First-principles data

Ag2HgSiSeS3 (Cm), P on S's site
functional: the study of a defect (r2SCAN, against HSE06's band edges)
ΔH_f of the defect at E_F = E_VBM + E_g/2 in its most favorable growth limit: 0.99 eV
defect formation energy E_f (most stable site, E_F at mid-gap, growth conditions favoring the defect): 0.84 eV

GdSbO4 (C2/c)
functional: r²SCAN
atomic volume: 13 Å³/atom

GaZr4Se8 (R-3m)
functional: r2SCAN+rVV10
net magnetization: 0.0 μB per atom

Li2BaSiS4 (I-42m)
functional: HSE06
calculated minimum direct energy gap: 3.71 eV
calculated band gap including spin-orbit coupling: 3.71 eV

Ni7Zn2Ga3 (Fmmm)
functional: r²SCAN
mass density: 9.03 g cm⁻³
E_hull (compound itself excluded from the hull): 17 meV per atom
cohesive energy: 3.98 eV per atom
D(E_F): 0.42 per eV per atom

UCoAl4 (P-62m)
functional: r²SCAN
atomic volume: 16 Å³/atom
measured: volume = 16.61 Å³/atom (293 K, diffraction)

GaSn2Bi (I-42d)
functional: HSE06 with spin-orbit coupling
calculated band gap E_g: 0.0 eV

Ac2Ir3Sn5 (Ibam), (010) surface
functional: r²SCAN
remark: on (010), with the saddle 0.31 eV below the gas
kinetic barrier to dissociative adsorption of H2O gas with the r2SCAN meta-GGA: 0.00 eV

TaPt12Al3 (P4/mmm)
functional: r²SCAN
calculated band gap E_g: 0.0 eV

CaMnGe2O6 (1 1 0) surface (C2/c)
functional: r2SCAN+U
valence band maximum below the vacuum level: 5.8 eV

ZnAl4As4Se (R3m)
functional: the Wannier-Mott model (on r2SCAN's masses and permittivity)
remark: by the Wannier-Mott model
calculated E_b of the optical-gap exciton: 0.02 eV

Sc2Zn3Si (Pmc21)
functional: r²SCAN
mass density: 5.16 g cm⁻³
E_hull (compound itself excluded from the hull): 35 meV per atom
cohesive energy: 3.38 eV per atom
D(E_F): 0.19 per eV per atom